First-principles data

Calculations on ZnCd2BeSe4 (space group No. 160) with HISS+SOC yield a calculated minimum direct energy gap of 2.156 eV.
With PET-OMAD-S (machine-learned potential), we obtain for CuRuZr4 (space group No. 65) (under biaxial strain of -1% in the (100) plane) a min. optical phonon freq. at Γ (imag. as negative) of 82.64 cm-1.
Calculations on CoFe7N2 (space group No. 139) with HSE yield a heat of formation of -0.08 eV/atom.
Calculations on Al3P2Sb (space group No. 119) (uniaxial strain ε = +1% along [001]) with HSE yield a calculated energy gap of 1.55 eV.
Calculations on CdV2O4 (space group Fd-3m) with PET-OMat-S (machine-learned potential) (remark: not the ground state; without LO-TO splitting) yield a top zone-centre optical mode of 635 cm-1.
With CHGNet 0.3.0 (machine-learned potential), we obtain for α-PbO2-type SnO2 (space group Pbcn) (+2.4% biaxial strain in the (001) plane, other dimensions held) a total energy per atom referenced to zero strain of 11.55 meV per atom and a mean biaxial stress (tension positive) of 5.957 GPa.
Calculations on RhRuHfMg (space group No. 216) with GGA-PBEsol yield an electron-phonon resistivity at 300 K of 8.7 μΩ·cm.
Calculations on ordered In0.5Ga0.5S0.5Te0.5 (space group No. 164) with vdW-DF3-opt2 yield a mean atomic volume of 28.1 Å3/atom.
Calculations on RuWV2 (space group No. 225) (at 3 GPa) with HSE yield a calculated energy gap of 0.00 eV.
With LDA, we obtain for Y4SrBa2O9 (space group No. 146) (remark: doubtful: it includes the strain energy of another functional's geometry) a heat of formation of -3.53 eV/atom.
With r²SCAN50+SOC, we obtain for MgCd3SeTe3 (space group P3m1) a calculated minimum direct energy gap of 3.346 eV.
With rigid-ion Morse (force field), we obtain for ordered CaSi0.5Ge0.5O3 (space group No. 225) (remark: without LO-TO splitting) a top zone-centre optical mode of 1000 cm-1.
With GGA-PBEsol, we obtain for Lu2AsBi (space group No. 166) a bulk modulus K of 73 GPa.
Calculations on ZnIn2Se4 (zinc indium selenide) (space group No. 160) (constrained to the ZnIn2S4 lattice) with HSE06+D3(BJ) yield a calculated energy gap of 1.24 eV. Measurements on unstrained ZnIn2Se4 (phase not stated) find a band gap of 1.82 eV (single crystal, photoelectric measurements).
With WC, we obtain for AlNaSiO4 (space group No. 82) a heat of formation of -2.73 eV/atom. When AlNaSiO4 (nepheline, P63) is measured, the formation enthalpy is -2092.1 kJ/mol (298.15 K).
Calculations on ReInAl2 (space group I4/mmm) with r²SCAN-L yield a mean density of states in a window of roughly ±0.2 eV centred on E_F of 0.432 states/eV per atom and a mean magnitude of the group velocity on the Fermi surface of 3.860 10⁵ m/s.
With PET-MAD-S 1.6+D3(BJ) (machine-learned potential), we obtain for KMg4P3 (space group P4/mmm) a G_Hill of 18.14 GPa, an isotropic Young's modulus in the Voigt–Reuss–Hill (VRH) scheme of 45.92 GPa, a C11 of 102.0 GPa, a C12 of 16.34 GPa, a C13 of 7.32 GPa and a C33 of 48.84 GPa.
With SevenNet-0 (machine-learned potential), we obtain for SrCsCO3F (space group No. 187) a heat of formation of -2.45 eV/atom.
Calculations on Au2Ag2La (space group No. 71) with r²SCAN+SOC yield a heat of formation of -0.46 eV/atom.
With GGA-PBEsol, we obtain for In2Sc2BN5 (space group No. 160) a hole effective mass (harmonic mean over directions) of 0.780 m_0.
With LDA, we obtain for ordered Ge0.7Si0.3 (space group No. 44) a heat of formation of 0.01 eV/atom.
Calculations on SrZrTeO6 (space group P312) with GGA-PBEsol yield a mean atomic volume of 14.8 Å3/atom.
With rVV10, we obtain for PN2F5 (space group No. 71) an average electron effective mass of 1.38 m_0.
With GGA-PBEsol, we obtain for ordered Cd0.75Hg0.25Se0.5S0.25Te0.25 (space group No. 8) a shear sound speed (polycrystalline) of 1.525 km s⁻¹ and a Debye temperature Θ_D from the average sound velocity of 166.9 K.
With r²SCAN0, we obtain for NbSrNO2 (space group No. 108) a calculated energy gap of 3.79 eV. As measured, NbSrNO2 (alloy, I4/mcm) has a band gap of 1.9 eV (optical absorption edge).
With r²SCAN, we obtain for Ti2YS (space group R3m) (remark: without LO-TO splitting) a top zone-centre optical mode of 403 cm-1.
With GGA-PBEsol, we obtain for Ba2Al3Ge (space group P-6m2) a mean density of states in a window of roughly ±0.2 eV centred on E_F of 0.752 states/eV per atom, a G_Hill of 27.35 GPa, an isotropic Young's modulus in the Voigt–Reuss–Hill (VRH) scheme of 67.47 GPa, a C11 of 85.16 GPa, a C12 of 35.49 GPa and a C13 of 20.35 GPa.
Calculations on LiIO3 (space group P63) (at 2.5 GPa) with GGA-PBEsol (remark: without LO-TO splitting) yield a top zone-centre optical mode of 780 cm-1. Experiment gives LiIO3 (P63) at ambient pressure a highest zone-centre phonon of 848 cm⁻¹ (single crystal, E1 polar mode, Raman).
Calculations on Li2SnO3 (lithium stannate) (space group No. 65) (uniaxial strain ε = -1.2% along [100]) with HSE yield a calculated minimum direct energy gap of 4.535 eV, a total energy per atom referenced to zero strain of 1.238 meV per atom and a stress along the uniaxial loading direction (positive for tension) of -3.266 GPa.
With r²SCAN, we obtain for PtCoRuV (space group No. 2) a cell length a of 3.609 Å, a length of lattice vector b of 3.685 Å, a lattice constant c of 3.862 Å, a density of 13.13 g cm⁻³, a mean nearest-neighbour distance of 2.579 Å and a mean interatomic distance between vanadium and its 12 nearest neighbouring atoms of 2.630 Å.
With HSE, we obtain for SnGe7Si4 (space group No. 156) a calculated energy gap of 0.23 eV.
Calculations on TiPt6Pd (space group P4/mmm) with GGA-PBEsol yield a C33 of 367.6 GPa, a C44 of 125.3 GPa, a Poisson's ratio (Voigt–Reuss–Hill average) of 0.330, a v_L (polycrystal) of 4.666 km s⁻¹, a shear sound speed (polycrystalline) of 2.352 km s⁻¹ and a Debye temperature Θ_D from the average sound velocity of 319.6 K.